Computed values

At the PBEsol level, TiMoGe2 in P4mm, tetragonal shows a compression modulus of 166 GPa.
According to PBE, antifluorite dilithium sulfide has a compression modulus of 41 GPa. As measured, Li2S (Fm-3m) has a bulk modulus of 41 GPa.
According to PBEsol, ordered Cd0.5Hg0.5Te in R3m, rhombohedral has a compression modulus of 42 GPa.
According to PET-OMat-S (machine-learned potential), ScInN2 in I-42d has a compression modulus of 125 GPa.
At the r2SCAN level, NaTl-type LiZn in Fd-3m, cubic shows a compression modulus of 47 GPa.
According to PET-OMAD-S (machine-learned potential), Ga3BP4 in P-43m, cubic has a compression modulus of 96 GPa.
At the PBEsol level, ZnCd3O4 in Pm-3m shows a compression modulus of 153 GPa.
According to PBEsol, Ru2AlSi in P4/mmm, tetragonal has a compression modulus of 256 GPa.
According to PBEsol, ordered K2Te0.25Se0.75 in Pm-3m, cubic has a compression modulus of 16 GPa.
According to revTPSS, rock-salt CsF in Fm-3m has a compression modulus of 18 GPa. Experimentally, it has a bulk modulus of 23.5 GPa (NaCl structure, 298 K, adiabatic).
At the PBE level, fcc elemental lead shows a compression modulus of 40 GPa. Experiment gives it a bulk modulus of 46 GPa (fcc).
At the PBEsol level, Zr2CP in P-3m1 shows a compression modulus of 176 GPa.
According to PBEsol, YGaN2 in P3m1, trigonal has a compression modulus of 130 GPa.
According to PBEsol, CuIr3 in Pm-3m, cubic has a compression modulus of 321 GPa.
According to PBEsol, CdAu5 in F-43m, cubic has a compression modulus of 137 GPa.
At the PBEsol level, Nb3Ir in Pm-3n, cubic shows a compression modulus of 241 GPa.